Computed values

Within PET-OMat-S (machine-learned potential), rhombohedral La6IrCo (space group #148) (remark: without LO-TO splitting) is found to have a maximum zone-center phonon frequency (no LO-TO splitting) of 140 1/cm.
Within PET-OMAD-S (machine-learned potential), cubic ZrAg2In (space group #225) (remark: without LO-TO splitting) is found to have a maximum zone-center phonon frequency (no LO-TO splitting) of 162 1/cm.
Fe2CoNi3 (space group Cmmm) was studied in DFT (PBEsol) (remark: without LO-TO splitting), where its maximum zone-center phonon frequency (no LO-TO splitting) equals 287 1/cm.
orthorhombic Ba3Ag5 (space group #63) was studied in MACE-MPA-0 (machine-learned potential) (remark: without LO-TO splitting), where its maximum zone-center phonon frequency (no LO-TO splitting) equals 117 1/cm.
tetragonal MgAg2TiSe4 (space group #82) was studied in DFT (PBEsol) (remark: without LO-TO splitting), where its maximum zone-center phonon frequency (no LO-TO splitting) equals 318 1/cm.
Within rVV10, TaMoReSe6 (space group Cm) (remark: without LO-TO splitting) is found to have a maximum zone-center phonon frequency (no LO-TO splitting) of 307 1/cm.
Within DFT (PBEsol), orthorhombic TiPt4 (space group #74) (remark: without LO-TO splitting) is found to have a maximum zone-center phonon frequency (no LO-TO splitting) of 231 1/cm.
Experimentally, FeIn2S4 (alloy, Fd-3m) has a highest zone-centre phonon of 370 cm⁻¹ (Raman scattering). Within PET-OMat-S (machine-learned potential), FeIn2S4 (space group I-42m) (remark: without LO-TO splitting) is found to have a maximum zone-center phonon frequency (no LO-TO splitting) of 312 1/cm.
tetragonal LaAg2Sn2 (space group #139) was studied in PET-OMAD-S (machine-learned potential) (remark: without LO-TO splitting), where its maximum zone-center phonon frequency (no LO-TO splitting) equals 196 1/cm.
Within EAM (force field), trigonal NiAgCu4 (space group #164) (remark: without LO-TO splitting) is found to have a maximum zone-center phonon frequency (no LO-TO splitting) of 275 1/cm.
Within PET-OMAD-S (machine-learned potential), trigonal Cd2HgSe2Te (space group #156) (remark: without LO-TO splitting) is found to have a maximum zone-center phonon frequency (no LO-TO splitting) of 178 1/cm.
Within PET-OMat-S (machine-learned potential), hexagonal YbHg2 (space group #191) (remark: without LO-TO splitting) is found to have a maximum zone-center phonon frequency (no LO-TO splitting) of 130 1/cm.
Pb3S2Te (space group C2/c) was studied in MACE-MPA-0 (machine-learned potential) (remark: without LO-TO splitting), where its maximum zone-center phonon frequency (no LO-TO splitting) equals 187 1/cm.
Pt3Au2Cu4 (space group C2/m) was studied in PET-OMat-S (machine-learned potential) (remark: without LO-TO splitting), where its maximum zone-center phonon frequency (no LO-TO splitting) equals 200 1/cm.
monoclinic CsRb4F5 (space group #12) was studied in PET-MAD-S 1.6 (machine-learned potential) (remark: without LO-TO splitting), where its maximum zone-center phonon frequency (no LO-TO splitting) equals 231 1/cm.
Within PET-OMAD-S (machine-learned potential), monoclinic CaY3Zr2N6 (space group #12) (remark: without LO-TO splitting) is found to have a maximum zone-center phonon frequency (no LO-TO splitting) of 587 1/cm.